tetragonal VCr2Co5 (I4/mmm) was studied in SevenNet-0 (machine-learned potential), where its V/N equals 11.1 Å³/atom.
K2NaCuF6 elpasolite was studied in PBEsol (remark: not the ground state), where its V/N equals 14.0 Å³/atom.
Be3Zn2CdSe3Te3 (P31m) was studied in MACE-MPA-0 (machine-learned potential), where its V/N equals 24.3 Å³/atom.
Within r²SCAN+D4, tetragonal AuCuIn4 (P4/mmm) is found to have a V/N of 22.0 Å³/atom.
CoPd3Ni4 (I4/mmm) was studied in r²SCAN, where its V/N equals 12.4 Å³/atom.
orthorhombic ordered Ta2Se0.5S0.5 (Imma) was studied in r²SCAN+D3(BJ), where its V/N equals 18.0 Å³/atom.
Within MACE-MPA-0 (machine-learned potential), orthorhombic Ru4Co3Au2 (Fmm2) (remark: not the ground state) is found to have a V/N of 13.9 Å³/atom.
monoclinic In2GaTeSe2 (Cm) was studied in MACE-MPA-0+D3(BJ) (machine-learned potential), where its V/N equals 29.7 Å³/atom.
hexagonal NaLiCO3 (P6_3/mmc) was studied in HSE06, where its V/N equals 12.0 Å³/atom. Experiment gives NaLiCO3 (P1) a volume of 10.78 Å³/atom (295 K, diffraction).
rhombohedral UNi4Pt (R3m) was studied in PBEsol, where its V/N equals 13.5 Å³/atom.
tetragonal CaZnCl4 (I4_1/a) was studied in SevenNet-0 (machine-learned potential), where its V/N equals 24.3 Å³/atom.
orthorhombic Sc3BiTe2 (Immm) was studied in r²SCAN, where its V/N equals 26.0 Å³/atom.
tetragonal PdAg4Zn5 (P4/mmm) was studied in r²SCAN+SOC, where its V/N equals 15.2 Å³/atom.
cubic BaCaMgMoO6 (F-43m) was studied in HSE06, where its V/N equals 12.5 Å³/atom.
Within EAM (force field), monoclinic Co5Ni4CuAg2 (Cm) is found to have a V/N of 12.3 Å³/atom.
Within PBEsol, orthorhombic Nb6Ta3Mo2Ti (Immm) is found to have a V/N of 17.0 Å³/atom.
Within HSE06, monoclinic SrYAuSe3 (P2_1/m) is found to have a V/N of 26.1 Å³/atom.
HfZn3AlGa2 (C2/m) was studied in SevenNet-0 (machine-learned potential), where its V/N equals 18.3 Å³/atom.
Within SevenNet-0 (machine-learned potential), trigonal LaAlPbGe (P3m1) is found to have a V/N of 27.2 Å³/atom.
tetragonal ZrAlMoN3 (I4mm) was studied in LDA, where its V/N equals 9.9 Å³/atom.
hexagonal Hf2Mn3Fe (P6_3/mmc) was studied in PBEsol, where its V/N equals 13.5 Å³/atom.
Within SevenNet-l3i5 (machine-learned potential), cubic Cu2CdO4 (Fd-3m) is found to have a V/N of 11.8 Å³/atom.
tetragonal Sc4Hf4BiAs3 (I4mm) was studied in r²SCAN, where its V/N equals 20.9 Å³/atom.
Within r²SCAN, monoclinic TbH2O2Cl (P2_1/m) (remark: not the ground state) is found to have a V/N of 12.0 Å³/atom. Measurements on it find a volume of 11.88 Å³/atom (140 K, diffraction).